DFT results

crystal; symmetry; system; functional; result; measured
IrO2; P42/mnm; -2% uniaxial strain along [001]; r2SCAN; volume per atom 10.5 Å³ per atom; unstrained IrO2 (P42/mnm): volume 10.68 Å³/atom (diffraction)
Al2AgCuSe4; I-4; -; PBEsol; hole effective mass (harmonic mean over directions) 0.342 mₑ; -
NbPF; P-6m2; -; PBE+D3(BJ); formation enthalpy -0.99 eV atom⁻¹; -
TiVC2; P4/mmm; -; PBE; "elastic constant C13 121.2 GPa; elastic constant C33 600.1 GPa; elastic constant C44 185.3 GPa; unscreened plasma energy averaged over polarisation directions 4.916 eV; intraband plasma frequency ω_p (E ∥ ab) 4.613 eV; bare c-axis plasma frequency ω_p,c 5.473 eV"; -
Y2Si3N4O3 melilite; -; -; PBE; formation enthalpy -2.10 eV atom⁻¹; -
NiCo3Si8; C2/m; -3.6% uniaxial strain along [001]; PBE; "DOS within ~0.4 eV of E_F 0.277 states/eV per atom; strain energy E_s 10.59 meV/atom; longitudinal stress in uniaxial tension (+) or compression (−) -7.373 GPa"; -
SiSn; P63mc; -; PBE; formation enthalpy 0.17 eV atom⁻¹; -
Al3B5N8; Pmm2; at 1 GPa; rev-vdW-DF2; "maximum first-shell Al–neighbour separation r_max 1.879 Å; volume change -2.660 %"; -